DFT results

## ordered Sc0.4In0.4Al0.2N in R3m, no. 160
LDA results
calculated band-gap energy: 1.6 eV

## 3C-silicon carbide, -0.5% (111) biaxial strain
GFN1-xTB (tight binding) results
min. optical phonon freq. at Γ (imag. as negative): 691.3 cm^-1

## GaTaO4 in F-43m
GGA-PBEsol results
remark: without LO-TO splitting
highest optical phonon frequency at Γ: 1039 cm^-1

## Fe7Ga in I4/mmm, no. 139, -1.5% (110) biaxial strain
r²SCAN results
calculated band-gap energy: 0.0 eV

## LiCu2Si in Fm-3m, at 20 GPa
GGA-PBEsol results
remark: without LO-TO splitting
highest optical phonon frequency at Γ: 529 cm^-1

## RhPdZn2 in P4/mmm, no. 123
HSE06 results
remark: doubtful
Fermi velocity averaged over the Fermi surface: 8.423 10⁵ m/s

## OsOBr2 in Immm
LDA results
near-Fermi-level density of states (DOS, window half-width ≈ 0.2 eV): 0.227 states/eV per atom
Fermi velocity averaged over the Fermi surface: 7.896 10⁵ m/s

## NiPt2Fe in P4/mmm
r²SCAN results
remark: doubtful: the cell and its end members may not have kept one structure
alloy formation enthalpy from the Pm-3m parent compounds Ni3Fe and Pt3Fe: -68.15 meV per atom

## ordered ZnS0.5Se0.25Te0.25 in Cm, no. 8, lattice parameters set to Sn4S2SeTe values
LDA results
calculated Eg (direct): 0.642 eV

## B2 VRu in Pm-3m, no. 221, +3% [111] uniaxial strain
HISS results
calculated band-gap energy: 0.0 eV
measured: unstrained VRu (CsCl type, Pm-3m): band gap 0 eV (a metal, no gap)

## NbW5Mo2 in I4/mmm
GGA-PBEsol results
V/N: 16 A^3/atom

## B19 TiPd in Pmma
rMS-RPBEl results
V/N: 16 A^3/atom
measured: TiPd (Pm-3m): volume 16.08 Å³/atom (diffraction)

## PbGa2S2Se2 in Cccm, no. 66
GGA-PBEsol results
bulk modulus K: 40 GPa

## t-hafnium oxide, -1.2% (001) biaxial strain
HSE06 results
calculated band-gap energy: 6.4 eV
measured: unstrained HfO2 (phase not stated): band gap 6.0 eV

## AuGaSnS4 in I-4, no. 82
mBEEF results
V/N: 24 A^3/atom

## Mg2GaSi in C2, no. 5
r²SCAN results
V/N: 19 A^3/atom

## 3R-molybdenum ditelluride, at 1.5 gigapascals
r²SCAN+rVV10 results
unit cell dimension a: 3.529 Å
lattice constant c: 20.81 Å
mass per unit volume: 7.794 g/cm³
mean NN distance: 2.716 Å
shortest Te–neighbor distance in the first coordination shell: 2.715 Å
longest Te bond length in the first coordination shell: 2.717 Å
measured: MoTe2 (P63/mmc) at ambient pressure: density 7.7 g/cm³

## CuHg2InSe4 in I-4, no. 82
HSE06 results
V/N: 27 A^3/atom

## Ga2SeS4 in C2/m, no. 12
r²SCAN+D3(BJ) results
ΔEf: -0.6 eV per atom

## W2CoIr3 in R-3m, no. 166, lattice parameters set to Nb2CoIr3 values
HSE06 results
calculated band-gap energy: 0.0 eV

## ordered In0.25Al0.75As0.5Sb0.5 in R3m, no. 160, -3% (0001) biaxial strain
PET-OMAD-S (machine-learned potential) results
remark: without LO-TO splitting
highest optical phonon frequency at Γ: 356 cm^-1

## AgCuCdSiS4 in I-4, no. 82
GGA-PBEsol results
ΔEf: -0.5 eV per atom

## Cd2ZnTe3 in P3m1, no. 156
GGA-PBEsol results
calculated Eg (direct): 0.660 eV

## LuAl2Ga2N5 in R3m, no. 160
MGGAC results
hole effective mass mh* harmonically averaged over directions: 0.750 m_0